Simulation summary

Compound & Symmetry & Case & Functional & Remark & Result & experiment \\
\hline
SiC & P63/mmc & - & PBE & - & average volume per atom 8.5 A^3/atom & SiC (R3m): volume = 10.33 Å³/atom (diffraction) \\
orthorhombic Ni$_2$Ge & - & - & PW91 & - & calculated band gap 0.00 eV & - \\
HfRhGe & P-62m, no. 189 & +1% biaxial strain in the (0001) plane & PBEsol & - & N(E) within ~0.2 eV of E$_F$ 0.721 states/eV per atom; average in-plane stress (tensile positive) 2.042 GPa & - \\
ZrGe$_3$O$_8$ & Cm, no. 8 & - & PBEsol & - & E$_f$ -1.95 eV/atom & - \\
NiFI & - & atomically thin sheet & WC & - & net magnetic moment μ 0.61 μB per atom & - \\
Ag$_2$TaSbO$_6$ & R-3, no. 148 & - & r2SCAN & doubtful: it includes the strain energy of another functional's geometry & E$_f$ -1.70 eV/atom & - \\
ordered Sn$_{0.125}$Ge$_{0.125}$Si$_{0.75}$ & R3m, no. 160 & +1.2% biaxial strain in the (0001) plane & PBEsol & - & average volume per atom 22.4 A^3/atom & - \\
RuTiCN & P63mc & at 6 GPa & r2SCAN & - & (V − V$_0$)/V$_0$ -3.826 % & - \\
LaMgBiSb & P4/nmm & - & MACE-MPA-0 (machine-learned potential) & - & E$_f$ -0.72 eV/atom & - \\
SbVSe$_4$ & P6$_3$/mmc, no. 194 & - & PBE+D3(BJ) & - & E$_f$ -0.28 eV/atom & - \\
half-Heusler ZrCoBi & - & - & PBE & without LO-TO splitting & highest Γ-point phonon frequency 211 cm-1 & - \\
tetragonal LaOF & - & -3.6% uniaxial strain along [110] & PBEsol & without LO-TO splitting & highest Γ-point phonon frequency 496 cm-1 & - \\
ordered NaIn$_{0.5}$Al$_{0.5}$ & F-43m, no. 216 & - & PBEsol & - & stiffness matrix element C44 22.88 GPa; Poisson's ratio (Voigt–Reuss–Hill average) 0.258; longitudinal sound velocity v$_l$ (polycrystalline) 3.899 km s⁻¹; transverse elastic wave velocity in the polycrystal 2.226 km s⁻¹; θ$_D$^el 261.3 K & - \\
LuYAl2O6 & No. 225 & - & revTPSS & - & calculated smallest valence-to-conduction band gap at the same k-point 2.993 eV & - \\
Ni$_2$CuAl$_3$ & P4mm, no. 99 & - & MACE-MPA-0 (machine-learned potential) & - & G$_H$ 34.98 GPa; polycrystalline Young's modulus (Hill) 96.96 GPa; stiffness matrix element C11 146.5 GPa; stiffness matrix element C12 145.8 GPa; stiffness matrix element C13 118.5 GPa; stiffness matrix element C33 226.6 GPa & - \\
ordered Si$_{0.125}$Ge$_{0.875}$ & P3m1, no. 156 & - & GFN1-xTB (tight binding) & - & average volume per atom 24.0 A^3/atom & - \\